When Tl2SeO4 (Pnma) is measured, the volume is 18.91 Å³/atom (diffraction). We ran r²SCAN+rVV10 on Tl2SeO4 in Pnma and found that its atomic volume is 18.1 A^3/atom.
When TlInSe2 (I4/mcm) is measured, the volume is 27.77 Å³/atom (diffraction). We ran HSE06+D3 on TlInSe2 in #140 and found that its atomic volume is 26.6 A^3/atom.